DFT results

Q: What does r²SCAN give for CsRuO2 (Cmcm, No. 63)?
A: The site magnetic moment (max.) is 1.59 μB, the net magnetization is 0.00 T and the energy of the lowest non-ferromagnetic order relative to the ferromagnetic state is -172 meV per magnetic atom.

Q: What does r²SCAN give for Ti2CoPd5 (I4/mmm, No. 139)?
A: The site magnetic moment (max.) is 1.64 μB, the net magnetization is 0.06 T, the Fermi-level spin polarization magnitude is 84 % and the energy of the lowest non-ferromagnetic order relative to the ferromagnetic state is 31 meV per magnetic atom.

Q: What does r2SCAN+U+rVV10 give for CoSnF4 (P21, No. 4)?
A: The site magnetic moment (max.) is 2.64 μB, the net magnetization is 0.00 T and the energy of the lowest non-ferromagnetic order relative to the ferromagnetic state is -13 meV per magnetic atom.

Task: estimate the r2SCAN+U result for FeVO4 (Cc, No. 9).
Answer: site magnetic moment (max.) 3.89 μB, net magnetization 0.00 T and energy of the lowest non-ferromagnetic order relative to the ferromagnetic state -110 meV per magnetic atom
As measured, FeVO4 (P-1) has an ordered moment of 4.51 μB (for Fe, the largest of three sites, along the ellipse's major axis, at 2 K, by neutron diffraction).

Task: estimate the r²SCAN result for La2Co3Ni7 (P6/mmm, No. 191).
Answer: site magnetic moment (max.) 1.90 μB, net magnetization 0.49 T, Fermi-level spin polarization magnitude 65 % and energy of the lowest non-ferromagnetic order relative to the ferromagnetic state 23 meV per magnetic atom

Task: estimate the r2SCAN+U result for NiFe2O4 (Pmma, No. 51).
Answer: site magnetic moment (max.) 3.96 μB, net magnetization 0.00 T and energy of the lowest non-ferromagnetic order relative to the ferromagnetic state -197 meV per magnetic atom
In experiments on NiFe2O4 (Fd-3m), the ordered moment is 4.73 μB (for Fe, octahedral site, neutron diffraction). In experiments on NiFe2O4 (spinel, Fd-3m), the saturation magnetisation is 0.339 T (290 K).

Task: estimate the r2SCAN+U result for BeMn3O4 (I-42m, No. 121).
Answer: site magnetic moment (max.) 4.02 μB, net magnetization 0.00 T and energy of the lowest non-ferromagnetic order relative to the ferromagnetic state -189 meV per magnetic atom

Task: estimate the r2SCAN+rVV10 result for Mn2SBr2 (Cmcm).
Answer: site magnetic moment (max.) 4.13 μB, net magnetization 0.00 T and energy of the lowest non-ferromagnetic order relative to the ferromagnetic state -219.9 meV per magnetic atom

Task: estimate the r2SCAN+rVV10 result for PtVSbS6 (P-1, No. 2).
Answer: site magnetic moment (max.) 1.64 μB, net magnetization 0.00 T and energy of the lowest non-ferromagnetic order relative to the ferromagnetic state -17 meV per magnetic atom

Q: What does r²SCAN give for Ba3RuO5 (Pnma, No. 62)?
A: The site magnetic moment (max.) is 1.88 μB, the net magnetization is 0.00 T and the energy of the lowest non-ferromagnetic order relative to the ferromagnetic state is -27 meV per magnetic atom.

Task: estimate the r2SCAN+U result for TiNb2O5 (P-1, No. 2).
Answer: site magnetic moment (max.) 0.58 μB, net magnetization 0.00 T and energy of the lowest non-ferromagnetic order relative to the ferromagnetic state -76 meV per magnetic atom

Task: estimate the r2SCAN+U result for MnFe2IrO6 (R3, No. 146).
Answer: site magnetic moment (max.) 3.88 μB and energy of the lowest non-ferromagnetic order relative to the ferromagnetic state -134 meV per magnetic atom